First-principles data

We ran r2SCAN+rVV10 on Br6 Cd1 Sr2 [P$\bar{3}$] and found that its average volume per atom is 28.6 Å³ per atom.
We ran r2SCAN+rVV10 on marcasite FeS2 [Pnnm] and found that its average volume per atom is 13.4 Å³ per atom. In the lab, FeS2 (Pnnm) shows a volume of 13.61 Å³/atom (diffraction).